Simulation summary

* RuTaN2 [#25]: BLYP (remark: doubtful: it includes the strain energy of another functional's geometry) formation energy -0.4 eV/atom
* Cd2Si2P3Sb [#5]: PBEsol volume 23 Å³/atom
* stannite SnHgCu2S4, +1% uniaxial strain along [110]: r²SCAN+SOC volume 21 Å³/atom
* Ra2AsI [R-3m], -2% uniaxial strain along [11-20]: PBEsol lowest optical phonon at the zone centre (negative if imaginary) 49.85 cm⁻¹
* ordered PbS0.6Se0.4 [#166]: PBEsol (remark: without LO-TO splitting) highest zone-center phonon frequency 227 cm-1
* xenotime YPO4 [I41/amd]: PET-OMAD-S (machine-learned potential) mean lattice thermal conductivity at 300 K 15.27 W/(m K), lattice thermal conductivity across the c axis at 300 K 12.19 W/(m K), lattice thermal conductivity along the c axis at 300 K 21.43 W/(m K), mean lattice thermal conductivity at 300 K with a single isotope of each element 15.29 W/(m K); vs measured: thermal conductivity 12.02 W/(m K) (polycrystal, 98% dense, 293 K, from thermal diffusivity and specific heat)
* Ag3Nb [#129]: r2SCAN (remark: without LO-TO splitting) highest zone-center phonon frequency 211 cm-1
* MnFeGa [I4mm]: PBEsol net magnetic moment 1.3 μB/atom